Computed values

Task: estimate the DFT (PBEsol) result for Sc$_{3}$NiZn$_{2}$ (010) (Cmmm, orthorhombic) (13.7 Å thick).
Answer: calculated band gap E$_{g}$ 0.00 eV

Q: What does evGW0@r²SCAN give for RbKN$_{6}$ (I422, tetragonal)?
A: The calculated band gap E$_{g}$ is 7.32 eV.

Task: estimate the MGGAC result for Mg$_{4}$SiGe$_{3}$P$_{2}$As$_{6}$ (P1, triclinic).
Answer: calculated band gap E$_{g}$ 2.03 eV

Q: What does HISS give for B$_{4}$PAsSb$_{2}$ (11$\bar{2}$0) (R3m, rhombohedral) (5.2 Å thick)?
A: The calculated band gap E$_{g}$ is 0.00 eV.

Q: What does PBEsol+DMFT give for CoMoP$_{2}$ (P6$_{3}$/mmc, hexagonal)?
A: The calculated band gap E$_{g}$ is 0.00 eV.

Q: What does rVV10 give for TiHf$_{2}$TaSe$_{8}$ (P2/m, monoclinic)?
A: The calculated band gap E$_{g}$ is 0.00 eV.

Q: What does vdW-DF2 give for V6NiP (P3)?
A: The calculated band gap E$_{g}$ is 0.00 eV.

Task: estimate the r2SCAN meta-GGA result for Ta2MnOs (P4/mmm).
Answer: calculated band gap E$_{g}$ 0.00 eV

Task: estimate the HSE06 hybrid DFT result for Ga$_{2}$PAs (P2$_{1}$/m, monoclinic).
Answer: calculated band gap E$_{g}$ 1.08 eV
Measurements on GaP0.5As0.5 (alloy, F-43m) find a band gap of 2.05 eV.

Task: estimate the MS-B86bl result for TiNb2Mo4Al (C2/m).
Answer: calculated band gap E$_{g}$ 0.00 eV

Task: estimate the HISS result for Fe$_{3}$Ni (R$\bar{3}$m, rhombohedral).
Answer: calculated band gap E$_{g}$ 0.00 eV

Task: estimate the AM05 result for Ge4C (C2/m).
Answer: calculated band gap E$_{g}$ 0.00 eV

Q: What does HSE06+D3(BJ) give for vanadium(IV) oxybromide (Immm, orthorhombic)?
A: The calculated band gap E$_{g}$ is 1.09 eV.

Q: What does TASK give for a nanosheet of Sb$_{2}$SSe$_{2}$ (R$\bar{3}$m, rhombohedral) (2-layer stack)?
A: The calculated band gap E$_{g}$ is 0.92 eV.
Measurements on Sb2SSe2 (alloy, Pnma) find a band gap of 1.25 eV (nanostructure, optical absorption).

Q: What does BEEF-vdW give for a nanosheet of Mo$_{2}$VSe$_{5}$Te (Cm, monoclinic) (2-layer stack)?
A: The calculated band gap E$_{g}$ is 0.00 eV.

Q: What does sX-LDA give for Na$_{2}$CdSnS$_{4}$ (100) (I$\bar{4}$, tetragonal) (16.1 Å thick)?
A: The calculated band gap E$_{g}$ is 2.42 eV.